| compound | symmetry | case | method | remark | result | measured |
|---|---|---|---|---|---|---|
| tetragonal ScTaO4 | I-4m2 | - | SevenNet-l3i5 (machine-learned potential) | - | polycrystalline shear modulus in the Voigt-Reuss-Hill approximation 51.15 GPa; Young's modulus E in the Hill approximation 139.7 GPa; Poisson's ratio from the Hill-averaged bulk and shear moduli 0.366; aggregate compressional wave velocity VP 6.385 km/s; transverse wave speed cT in a polycrystalline solid 2.938 km/s; θD^el 413.5 K | - |
| famatinite Cu3SbS4 | I-42m | - | DFT (LDA) | - | E_f -0.30 eV per atom | formation enthalpy -248 kJ/mol (powder, 298 K, EMF) |
| ScCuSnS3 | P21/m | - | DFT-PBEsol | - | density ρ 4.752 g cm⁻³; avg. NN distance rNN 2.408 Å; lattice constant a 3.748 Å; b-axis length 9.558 Å; cell parameter along the c axis 6.570 Å; β (conventional cell) 106.2 ° | - |
| Rb2CaZnF6 | Fm-3m | - | PBEsol+D3 | - | E_f -3.07 eV per atom | - |
| orthorhombic GdIr3Pt2 | Cmmm | - | MACE-MPA-0 (machine-learned potential) | - | volume per atom 17.9 Å^3/atom | - |
| tetragonal VCuPd2 | I-4m2 | - | PBEsol+SOC | - | density of states within about 0.2 eV of the Fermi energy 0.822 states/eV per atom; largest on-site spin moment 1.078 Bohr magnetons; maximum absolute local orbital moment 0.010 Bohr magnetons | - |
| monoclinic RbBiO2 | C2/c | - | DFT (LDA) | - | E_f -1.42 eV per atom | - |
| trigonal GaAl2P2As | P3m1 | +2% [11-20] uniaxial strain, lateral dimensions fixed | rSCAN | - | strain energy 4.119 meV atom⁻¹; uniaxial tensile stress (negative in compression) 3.092 GPa | - |
| tetragonal Cs2MnF5 | P4/mmm | - | DFT-HSE06 | - | largest on-site spin moment 3.464 Bohr magnetons | - |
| orthorhombic ScCuSe2 | Pnma | - | DFT-PBEsol | - | hole conductivity effective mass (directional harmonic mean) 0.285 m0; polycrystalline shear modulus in the Voigt-Reuss-Hill approximation 34.74 GPa; Young's modulus E in the Hill approximation 89.10 GPa; Poisson's ratio from the Hill-averaged bulk and shear moduli 0.282; aggregate compressional wave velocity VP 4.544 km/s | - |
| hexagonal HfCoP | P-6m2 | - | MS-B86bl | - | density of states within about 0.2 eV of the Fermi energy 0.548 states/eV per atom; mean magnitude of the group velocity on the Fermi surface 3.903 10⁵ m/s | - |
| tetragonal MgCd2S3 | I-4m2 | - | DFT (LDA) | - | computed energy gap 1.60 eV | - |
| Ta3W2Nb | Cmm2 | - | MACE-MPA-0 (machine-learned potential) | - | volume per atom 17.5 Å^3/atom | - |
| CaCr2As2 | P-3m1 | - | DFT-HSE06 | not the ground state | bulk modulus 62 GPa | - |
| tetragonal In4SnGeS2 | I-4 | - | DFT-HSE06 | - | hole conductivity effective mass (directional harmonic mean) 0.835 m0; ΔH_mix relative to In2SnS (I-42d) and In2GeS (I-42d) 6.747 meV atom⁻¹ | - |
| orthorhombic BeZnTe2 | Pmn21 | - | DFT-HSE06 | - | computed minimum direct band gap 2.677 eV; hole conductivity effective mass (directional harmonic mean) 0.312 m0 | - |
| rhombohedral SrNiCu2 | R3m | - | DFT-PBEsol | without LO-TO splitting | highest Γ-point phonon frequency 262 cm^-1 | - |
| 2H-CuGaO2 | P63/mmc | - | DFT-PBEsol | - | computed energy gap 0.96 eV | CuGaO2 (delafossite): optical gap 3.6 eV (direct absorption edge) |
| orthorhombic InAl2As3 | Imm2 | (001) biaxial strain, ε = -3.6% | DFT-PBEsol | - | strain energy 20.61 meV atom⁻¹; average of the two in-plane principal stresses (tension taken as positive) -3.874 GPa | - |
| triclinic MgCd2Hg2O5 | P1 | - | r2SCAN+rVV10 | doubtful: the cell and its end members may not have kept one structure | ΔH_mix relative to MgCd4O5 (I-4) and MgHg4O5 (I-4) -3.178 meV atom⁻¹ | - |
| rhombohedral Al5P2As3 | R3m | - | r2SCAN+rVV10 | - | E_f -0.65 eV per atom | - |
| cubic Ru3PdAl4 | Im-3m | - | DFT-r2SCAN | - | density of states within about 0.4 eV of the Fermi energy 0.564 states/eV per atom; polycrystalline shear modulus in the Voigt-Reuss-Hill approximation 119.6 GPa; Young's modulus E in the Hill approximation 302.1 GPa; maximum phonon frequency at Γ (simulation cell) 352.2 cm^-1; ΔH_mix relative to PdAl (Pm-3m) and RuAl (Pm-3m) -61.36 meV atom⁻¹; Poisson's ratio from the Hill-averaged bulk and shear moduli 0.263 | - |
| rhombohedral Pb3Sn2Se4Te | R3m | - | DFT-r2SCAN | - | lowest q = 0 optical phonon frequency ν_opt (minus sign if imaginary) -27.71 cm^-1 | - |
| Ti3Ir2CuGa2Al | Amm2 | - | DFT-PBEsol | - | density of states within about 0.2 eV of the Fermi energy 0.440 states/eV per atom; polycrystalline shear modulus in the Voigt-Reuss-Hill approximation 92.45 GPa; Young's modulus E in the Hill approximation 236.8 GPa; Poisson's ratio from the Hill-averaged bulk and shear moduli 0.281; aggregate compressional wave velocity VP 5.612 km/s; transverse wave speed cT in a polycrystalline solid 3.098 km/s | - |
| orthorhombic Rb2PdCl3Br | Amm2 | - | DFT-HSE06 | - | volume per atom 35.0 Å^3/atom | - |
| orthorhombic NiB | Cmcm | - | vdW-DF-cx | - | density of states within about 0.2 eV of the Fermi energy 0.288 states/eV per atom; mean magnitude of the group velocity on the Fermi surface 4.679 10⁵ m/s | - |
| cubic CaLiZrIn | F-43m | - | DFT-PBEsol | without LO-TO splitting | highest Γ-point phonon frequency 301 cm^-1 | - |
| orthorhombic HfMoGe | Pnma | ε_[010] = +1%, uniaxial | DFT-HSE06 | - | density of states within about 0.4 eV of the Fermi energy 0.322 states/eV per atom; strain energy 0.715 meV atom⁻¹; uniaxial tensile stress (negative in compression) 1.436 GPa | - |
| Y4ScAlN6 | C2/m | - | PBE0+SOC | - | θD^el 647.1 K | - |
| PuCl3 | P63/m | +1.5% biaxial strain in the (0001) plane | SOGGA | - | magnetic moment per atom 1.25 μB/atom | - |
| orthorhombic CaNiC2 | Amm2 | - | DFT-HSE06 | doubtful: it includes the strain energy of another functional's geometry | E_f -0.21 eV per atom | - |
| monoclinic InAu2Sb | Pm | ε_[010] = -1.5%, uniaxial | DFT-PBEsol | - | density of states within about 0.2 eV of the Fermi energy 0.393 states/eV per atom; mean magnitude of the group velocity on the Fermi surface 8.986 10⁵ m/s; strain energy 0.628 meV atom⁻¹; uniaxial tensile stress (negative in compression) -0.526 GPa | - |